First-principles data

Rb2SeBr4 (I4/mmm) by DFT-LDA → volume 34 A^3/atom
SnInAgTi (Pmmm) by OFR2 → formation enthalpy -0.1 eV per atom
MgCd3O4 (P-43m) by PET-OMAD-S (machine-learned potential) → incompressibility 107 GPa
AlPd2Y (P6_3/mmc), at 3 GPa by OFR2 → electronic DOS in a window of about ±0.2 eV centered on the Fermi energy 0.559 states/eV per atom
NiCd5O6 (C2/m) by r²SCAN+rVV10 → maximum local spin moment 1.669 Bohr magnetons
ZnBeTe2 (Pmn2_1) by HSE (remark: doubtful: it includes the strain energy of another functional's geometry) → total energy with respect to the P-4m2 structure -6.94 meV atom⁻¹
B20 RuSi by r²SCAN → cell parameter a 4.708 Å, density ρ 8.218 g cm⁻³, average nearest-neighbor distance 2.380 Å, minimum distance from Si to its nearest neighbors 2.380 Å, longest Si–neighbour distance in the first coordination sphere 2.926 Å [lab value: a = 4.703 Å (FeSi type), density 8.25 g/cm³ (FeSi type)]
CdNi2Sc3 (P4/mmm) by GGA-PBEsol → electronic DOS in a window of about ±0.2 eV centered on the Fermi energy 0.706 states/eV per atom, Hill-averaged shear modulus G_H 42.35 GPa, E_VRH 110.9 GPa, elastic constant C11 162.7 GPa, elastic constant C12 61.40 GPa, elastic constant C13 78.64 GPa
AgAu3Sc2 (P4mm) by r²SCAN → bulk resistivity × MFP, basal plane 15.61 10⁻¹⁶ Ω m², ρ × λ parallel to the c axis 25.80 10⁻¹⁶ Ω m², ν (Hill average) 0.317
PbK2F6 (P-3m1) by HSE → highest Gamma-point phonon wavenumber of the calculated cell 531.6 cm^-1
BaPtP2 (P2/m) by MS2 → volume 23 A^3/atom
1T-PtS2, [1-100], [0001] shear strain component = +0.75% by SevenNet-l3i5+D3(BJ) (machine-learned potential) → total energy per atom referenced to zero strain 0.089 meV atom⁻¹, shear stress τ 0.216 GPa
Al2KF7 (Cmmm) by HSE → theoretical VBM–CBM gap 8.8 eV
AgZn5 (P4/mmm) by r²SCAN (remark: doubtful: two programs disagree under PBEsol) → frequency of the lowest Γ-point optical mode (negative values denote imaginary frequencies) 51.22 cm^-1
Ag4Rh (I4/m), ε = +2.4% along [001], all other strain components zero by GGA-PBEsol (remark: without LO-TO splitting) → highest-frequency Γ mode without LO–TO splitting 174 cm^-1
SiGe3C4 (Pm) by r²SCAN → density ρ 4.011 g cm⁻³, average nearest-neighbor distance 1.730 Å, cell parameter a 6.632 Å, cell parameter along the b axis 2.767 Å, unit cell dimension c 6.694 Å, angle β between the conventional lattice vectors a and c 97.78 °
Cu5Au3 (Cmmm), -2.4% biaxial strain parallel to (001) by GGA-PBEsol → electronic DOS in a window of about ±0.2 eV centered on the Fermi energy 0.314 states/eV per atom, total energy per atom referenced to zero strain 7.891 meV atom⁻¹, direction-averaged in-plane stress σ_ip (positive for tension) -4.149 GPa
Ca2Rh3Cu (R-3m) by GGA-PBEsol → formation enthalpy -0.3 eV per atom
InAgTe2 (I-42d) by r²SCAN → volume 34 A^3/atom [lab value: volume 33.02 Å³/atom (diffraction)]
Zn6AuPdIr4 (I4/mmm) by HSE → electronic DOS in a window of about ±0.4 eV centered on the Fermi energy 0.280 states/eV per atom
Al2MoTi2 (C2/m) by MS0 → volume 16 A^3/atom
LiCsO (P4/nmm) by GGA-PBEsol → elastic constant C33 9.42 GPa, elastic constant C44 4.21 GPa, ν (Hill average) 0.192
ZnPtYLa (Amm2) by GGA-PBEsol → bulk resistivity at room temperature 60 micro-ohm cm
CaBa (P4/mmm) by r²SCAN+D4 → volume 54 A^3/atom
Ba4SiGe3O12 (P1) by r²SCAN → m_e* 0.45 mₑ
HgRbF (P4/nmm) by PBEsol+D3 (remark: doubtful: it relaxed to a cell whose proportions differ from the given one's by over 8%) → elastic constant C13 18.07 GPa, elastic constant C33 75.26 GPa, elastic constant C44 11.30 GPa, ν (Hill average) 0.301, aggregate compressional wave velocity V_P 2.889 km/s, isotropic aggregate V_S 1.542 km/s
TaNbWRu (P4mm) by GGA-PBEsol → elastic constant C13 168.7 GPa, elastic constant C33 436.9 GPa, elastic constant C44 89.76 GPa, direction-averaged Drude plasma frequency 4.126 eV, ab-plane unscreened plasma frequency 4.256 eV, ħω_p,c 3.854 eV
InGeTe3 (P-31m) by DD-r²SCANH → theoretical E_g^dir 0.909 eV
Al3GaPAs3 (P3m1) by GFN1-xTB (tight binding) → volume 22 A^3/atom
Al3BP3Sb (Amm2) by HSE → formation enthalpy -0.4 eV per atom
half-Heusler IrTiSb (F-43m), -2.4% [110] uniaxial strain by AM05 → total energy per atom referenced to zero strain 6.359 meV atom⁻¹, longitudinal stress in uniaxial tension (+) or compression (−) -4.361 GPa
Ga2Te3 (C2/m) by vdW-DF2 → volume 36 A^3/atom